## cubic perovskite strontium ferrate(IV) in Pm-3m
v2-sregTM results
magnetic moment: 0.71 μB per atom
expt.: saturation moment per atom 0.7 μB (in a saturating field, 4 K, pulsed-field magnetization along [111])